formula	space group	case	observed	theory	remark	result
HfCu	Pm-3m	(110) surface, 4.5 Å film	-	DFT (PBEsol)	-	surface energy γ 1.95 J m⁻²
Mg5Se2Te3	C2/m	Mn substituting for Mg (site 3 of 3), 1 in 15	-	r2SCAN meta-GGA	-	lattice parameter a 7.046 Å; cell length b 4.068 Å; c lattice constant 16.78 Å; mean dopant-site bond length (CN = 6) 2.854 Å; ΔV/V (per-atom volumes) -0.214 %
Ni	Fm-3m	-	volume 10.94 Å³/atom (293 K, diffraction)	r2SCAN meta-GGA	-	V/N 10.6 A^3/atom
Ta2O5	Cmmm	(010) surface, 13.0 Å film	Ta2O5 (phase not stated): electron affinity 3.3 eV	DFT (PBE)	-	electron affinity 4.46 eV
Ta2NbC3	I4/mmm	(001) surface, 13.4 Å film	-	PW91	-	average DOS within approximately ±0.2 eV of the Fermi level 0.290 states/eV per atom
PdNiGeSi	P2₁/m	(010) surface plane, 3.4 Å thick	-	DFT-LDA	-	workfunction 4.77 eV
HfVB₄	Immm	-	-	PET-OMAD-S (machine-learned potential)	-	formation energy per atom -0.86 eV atom⁻¹
β-Li₃Sb	-	(110) surface plane, 6.9 Å thick	Li3Sb (hexagonal, P63/mmc): electron affinity 2.9 eV (n-type photocathode)	DFT (PBE)	-	electron affinity 3.46 eV
SiGe	Cm	(010) surface, 5.9 Å film, hydrogen-capped	-	DFT (PBE)	-	ionization potential (IP) 4.71 eV
Mg₃Zn₂O₅	C2/m	-	-	DFT-LDA	-	V/N 9.2 A^3/atom
CoPd	P-6m2	(11-20) surface plane, 5.3 Å thick	-	DFT (PBEsol)	-	average DOS within approximately ±0.2 eV of the Fermi level 1.374 states/eV per atom; spin polarisation of the electronic states near the Fermi level -77.45 %; largest single-site spin moment (m_max) 2.016 μ_B
MnCoP	P-62m	-	MnCoP (Pnma): volume 11.64 Å³/atom (diffraction)	PET-OMat-S (machine-learned potential)	-	V/N 11.3 A^3/atom
o-ZrRuP	-	(010) surface plane, 3.9 Å thick	-	vdW-DF-C09	-	workfunction 3.94 eV
δ′-LiAl3	Pm-3m	(111) surface, 4.6 Å film	-	DFT (PBEsol)	-	surface energy γ 0.85 J m⁻²
TaWMo3	Cm	-	-	DFT (PBEsol)	-	average DOS within approximately ±0.2 eV of the Fermi level 0.469 states/eV per atom
In₂BN₃	Cmc2₁	-	-	DFT (PBEsol)	-	average electron effective mass 0.17 m_0
WS₂	Pmn2₁	-	WS2 (P63/mmc): formation enthalpy -259.41 kJ/mol (298 K)	PW91	doubtful: it includes the strain energy of another functional's geometry	formation energy per atom -0.65 eV atom⁻¹
Zr₂CS MAX phase	P6₃/mmc	selenium on the sulfur site, 1 of 8 replaced	-	revTPSS	doubtful: it includes the strain energy of another functional's geometry	substitutional energy 0.67 eV
WMoSe4	Pmma	sheet, 2 layers	-	optB88-vdW	-	electron affinity 3.97 eV
orthorhombic tridymite (SiO₂)	C222₁	(110) surface plane, 4.4 Å thick	SiO2 (amorphous): ionisation energy 9.4 eV	DFT (PBE)	-	ionization potential (IP) 8.60 eV
α-Li₂O	-	(110) surface plane, 11.5 Å thick	-	HSE06@PBE	-	ionization potential (IP) 6.15 eV
Ga₂AlSbAs₂	Imm2	(100) surface plane, 8.3 Å thick	-	PBE+rVV10L	-	theoretical minimum vertical band gap 0.725 eV
InAlO₃	R32	-	-	DFT-LDA	-	lattice parameter a 5.152 Å; c lattice constant 13.48 Å; ρ_calc 6.100 g/cm^3; mean nearest-neighbour (NN) spacing 1.957 Å; average distance from Al to its 6 nearest neighbors 1.938 Å
pyrite-type PtSb₂	-	(001) surface plane, 9.8 Å thick	-	DFT (PBE)	-	surface energy γ 0.70 J m⁻²
Hg₄ZnSe₅	R3m	(11-20) surface plane, 4.3 Å thick	-	RPBE	doubtful: it includes the strain energy of another functional's geometry	surface energy γ 0.11 J m⁻²
β-GaSe	-	2D sheet, 4 ML	GaSe (P63/mmc): band gap 3.0 eV (film, doped, 2 layers, 77 K, scanning tunnelling spectroscopy)	PBE+D3	-	theoretical band gap 1.27 eV
beta-Ge₃N₄	P6₃/m	neutral germanium self-interstitial, N-rich case, periodic cell with 42 atoms	-	DFT (PBEsol)	-	formation enthalpy 4.82 eV
SnGeSSe	-	2D sheet	-	HSE06 hybrid DFT	doubtful: the step to a band edge, which was taken from another method's bands, may not hold here	theoretical band gap 1.54 eV
PdAuAg₂	Pmm2	neutral silver vacancy defect (next to 6 Ag, 4 Au and 2 Pd), vs. pure elements, 32 atoms/cell	-	MACE-MPA-0 (machine-learned potential)	-	formation enthalpy 0.72 eV
GaAs	-	(110) slab, approximately 10 Å thick	-	DFT (PBE)	-	ionization potential (IP) 4.94 eV
Na3SbO3	I-43m	-	-	DFT (PBEsol)	-	lattice parameter a 9.506 Å
Si₂CGe	R3m	-	-	DFT (PBEsol)	-	average DOS within approximately ±0.4 eV of the Fermi level 0.218 states/eV per atom